DFT results

With r²SCAN, we obtain for the (0 2 3) face of Al2 Hf3 Pd3 in Cmcm a surface energy γ of 1.78 J/m^2.
With r²SCAN, we obtain for Al8 As7 Bi1 in F-43m a computed electronic band gap of 1.06 eV.
Calculations on the (1 1 2) face of Ag1 In1 Te2 in P-4m2 with r2SCAN+rVV10 yield a surface energy γ of 0.38 J/m^2.
With r²SCAN, we obtain for MnNi15Zn4 in P4/mmm a crystallographic density D$_{x}$ of 9.01 g/cm^3, an E$_{hull}$ (compound itself excluded from the hull) of 19 meV atom⁻¹, a cohesion energy of 4.07 eV/atom and a D(E$_{F}$) of 0.65 per eV per atom.
With r2SCANh, we obtain for As1 Ca8 Ge7 O24 in P-1 a maximum local magnetic moment of 0.18 μ_B and a saturation magnetic polarisation J$_{s}$ of 0.03 T.
Calculations on half-Heusler NbCoSb in F-43m with r2SCAN+rVV10 yield a total magnetic moment per atom of 0.33 μ_B/atom.
Calculations on HfCuGe in Pnma with r²SCAN yield a crystallographic density D$_{x}$ of 11.13 g/cm^3, an E$_{hull}$ (compound itself excluded from the hull) of 14 meV atom⁻¹, a cohesion energy of 5.28 eV/atom and a D(E$_{F}$) of 0.40 per eV per atom.
Calculations on Ag16 C1 S24 Si7 in P1 with r2SCANh yield a ΔH$_{f}$ of -0.41 eV/atom.
Calculations on O4 Ti1 V2 in Fd-3m with r2SCAN+U+rVV10 yield a shear modulus of elasticity of 66 GPa and a modulus of elasticity of 178 GPa.
Calculations on the (1 0 0) face of Ag1 Pt5 Sc6 in Immm with r²SCAN yield a work function Φ of 3.62 eV.
With r²SCAN, we obtain for TiTa2N in P4/nmm an atomic volume of 14.1 Å3/atom.
Calculations on Ge1 I2 Y2 in R-3m with HSE06+D3 yield a computed electronic band gap of 0.47 eV.
Calculations on Fe2O(PO4) in C2/c with r2SCAN+U yield an atomic volume of 11.2 Å3/atom. In experiments on Fe2O(PO4) (C2/c), the volume is 11.10 Å³/atom (diffraction).
Calculations on As1 Ga7 O28 Si8 in P1 with r²SCAN yield a crystallographic density D$_{x}$ of 4.19 g/cm^3, an E$_{hull}$ (compound itself excluded from the hull) of 63 meV atom⁻¹ and a cohesion energy of 5.66 eV/atom.
Calculations on a neutral O vacancy in Ba2YIrO6 in Fm-3m (O-rich) with r²SCAN yield a defect formation energy of 4.08 eV.
With r²SCAN, we obtain for Mg2CdZnS4 in I-42m a high-frequency dielectric constant ε$_{∞}$ (r2SCAN) of 4.54.
Calculations on Cr1 O4 Ta1 in I4$_{1}$md with r2SCAN+U yield a shear modulus of elasticity of 115 GPa and a modulus of elasticity of 296 GPa. When Cr1 O4 Ta1 (alloy, P42/mnm) is measured, the shear modulus is 107 GPa and the Young's modulus is 268 GPa.
With optB86b-vdW, we obtain for Sb1 Se1 Te1 in C2/m a total magnetic moment per atom of 0.00 μ_B/atom.
With r²SCAN, we obtain for Co4 Fe5 in I4/mmm a lowest antisite pair formation energy of 0.09 eV.
With r2SCAN+rVV10, we obtain for Cs3Co(NO2)6 in Fm-3 a crystallographic density D$_{x}$ of 3.62 g/cm^3, an E$_{hull}$ (compound itself excluded from the hull) of 73 meV atom⁻¹ and a cohesion energy of 4.09 eV/atom.
With r2SCAN+rVV10, we obtain for the (11-20) face of Bi3 Ga1 Nd5 in P6$_{3}$/mcm a surface energy γ of 1.04 J/m^2.
With r²SCAN, we obtain for the (0 1 0) face of Cd3 S2 Te1 in Fdd2 an ionisation energy of 5.95 eV.
With r²SCAN, we obtain for Nb5S4 in I4/m a bulk modulus of 143 GPa.
Calculations on the (1 0 0) face of O7 Pb1 Ti3 in P2$_{1}$/m with r²SCAN yield an ionisation energy of 5.74 eV.
With HSE, we obtain for Ag1 Cu1 Sn1 Te4 Zn1 in I-4 (carriers: holes) a smallest principal hole effective mass (HSE06) of 0.41 m₀, a maximum effective mass of holes over all directions with the HSE06 hybrid functional of 0.42 m₀, an assured m*$_{DOS}$,h (HSE06) of 0.60 m₀, a N$_{v}$*K* for holes (HSE06) of 1.7, an assured N$_{v}$*K* for holes (HSE06) of 1.7 and a HSE06 minimum direct VB1–VB2 splitting near the VBM of 0.00 eV.
With r²SCAN, we obtain for Pd2In in Pnma a ΔH$_{f}$ of -0.57 eV/atom. In the lab, it shows a formation enthalpy of -181.2 kJ/mol (powder, 320 K, liquid-tin solution calorimetry).
With PBEsol ΔSCF, scaled to measurement, we obtain for Ba1 Gd2 O5 Pt1 in P4/mbm an est. first 4f-to-5d transition energy of Ce(III) in absorption of 2.62 eV.
With r²SCAN, we obtain for Pd4Pt4Cd in I4/mmm a ΔH$_{f}$ of -0.15 eV/atom.
With HSE06+D3, we obtain for Sb1 Si1 Te3 in P-31m a computed electronic band gap of 0.51 eV. Experimentally, Sb1 Si1 Te3 (R-3) has a band gap of 0.6 eV (powder, optical absorption edge).
With HSE, we obtain for Na2HfTeO6 in R-3 a ΔH$_{f}$ of -2.11 eV/atom.
With r²SCAN, we obtain for Pt1 Rb1 Si1 in Pnma a total magnetic moment per atom of 0.00 μ_B/atom.
Calculations on Ag15 Al16 K1 Se24 Te8 in P1 with HSEsol yield a total magnetic moment per atom of 0.00 μ_B/atom.